DFT results

| formula | symmetry | system | method | remark | highest zone-center phonon frequency [cm-1] | experimental value |
|---|---|---|---|---|---|---|
| ZnCdMg2Te4 | Cm | - | DFT-r2SCAN | without LO-TO splitting | 266 | - |
| SnO | Pmn21 | (001) biaxial strain, ε = -2% | DFT (LDA) | doubtful: it relaxed to a cell whose proportions differ from the given one's by over 8%; without LO-TO splitting | 492 | - |
| Al2In2PAs3 | R3m | shear strain of +3.38% between the [1-100] and [11-20] directions | HISS | without LO-TO splitting | 387 | - |
| Ti2Si | I4/mcm | - | DFT-PBEsol | without LO-TO splitting | 459 | - |
| Ba2GeS4 | Ama2 | - | DFT-r2SCAN | without LO-TO splitting | 385 | - |
| Sc2YAl2N5 | R3m | +3% biaxial strain in the (0001) plane, other dimensions held | DFT-PBEsol | without LO-TO splitting | 652 | - |
| Ni5MnP | P4/mmm | - | DFT-PBEsol | without LO-TO splitting | 402 | - |
| NiPtH6 | R-3 | - | DFT-PBEsol | without LO-TO splitting | 1996 | - |
| Ge5Sn | I-4m2 | - | DFT-r2SCAN | without LO-TO splitting | 277 | - |
| 1T-VSe2 | P-3m1 | +0.8% biaxial strain in the (0001) plane | rVV10 | without LO-TO splitting | 300 | - |
| In2AsN | P4/mmm | P = 6 GPa | DFT-r2SCAN | without LO-TO splitting | 287 | - |
| MgPd3Pt2 | P-3m1 | on the lattice of MgPd3Ag2 | EAM (force field) | without LO-TO splitting | 346 | - |
| Si2CN4 | Aea2 | -2.4% uniaxial strain along [100] | HISS | without LO-TO splitting | 2395 | - |
| In5CoLa | P4/mmm | - | PET-OMat-S (machine-learned potential) | without LO-TO splitting | 172 | - |
| Zn2ScSbO6 | R3 | +3.6% uniaxial strain parallel to [0001] | r2SCAN+D3(BJ)-ATM | without LO-TO splitting | 712 | - |
| Ga2Rh2Ge | P-3m1 | - | DFT-PBEsol | without LO-TO splitting | 235 | - |
| AlRuMo4N2 | P-6m2 | - | DFT-PBEsol | without LO-TO splitting | 637 | - |
| PbBa2F6 | Immm | (010) biaxial strain, ε∥ = +1.6%, ε⊥ = 0 | SevenNet-l3i5+D3(BJ) (machine-learned potential) | without LO-TO splitting | 293 | - |
| Au2FeSb | I4/mmm | - | DFT-PBEsol | not the ground state; without LO-TO splitting | 141 | - |
| HfPdGeSi | Pmn21 | on the lattice of TiPdGeSi | DFT-PBEsol | without LO-TO splitting | 391 | - |
| GaIn5AsPSb4 | Cm | -0.5% uniaxial strain parallel to [100] | DFT-r2SCAN | without LO-TO splitting | 295 | - |
| Al2In2N3P | Cm | - | DFT-PBEsol | without LO-TO splitting | 671 | - |
| CdS | R3m | - | DFT-r2SCAN | without LO-TO splitting | 296 | CdS (F-43m): highest zone-centre phonon 246 cm⁻¹ (film, 4.1 nm, 100 K, in situ resonant Raman) |
| Ga2SbS4 | I4/m | +1.6% biaxial strain in the (001) plane | DFT-HSE06 | without LO-TO splitting | 395 | - |
| CuNb5 | Cmmm | - | DFT-r2SCAN | without LO-TO splitting | 238 | - |
| KC2S2 | I4/mmm | - | DFT-r2SCAN | without LO-TO splitting | 1474 | - |
| AlIn5N6 | R3 | - | DFT-PBEsol | without LO-TO splitting | 619 | - |
| Ru5Ga | Cmmm | on the lattice of Fe5Ga | DFT-HSE06 | without LO-TO splitting | 345 | - |
| AlGa2ScN4 | Cmmm | - | DFT-HSE06 | without LO-TO splitting | 716 | - |
| PtSnTiS6 | P3m1 | keeping the HfSnPtS6 lattice | rVV10 | without LO-TO splitting | 336 | - |
| AlB2 | P6/mmm | - | DFT-r2SCAN | without LO-TO splitting | 1003 | highest zone-centre phonon 980 cm⁻¹ (hexagonal AlB2-type, Raman scattering) |
| Al2In3P2As3 | R3m | (0001) biaxial strain, ε = +0.5% | PET-OMat-S+D3(BJ) (machine-learned potential) | without LO-TO splitting | 435 | - |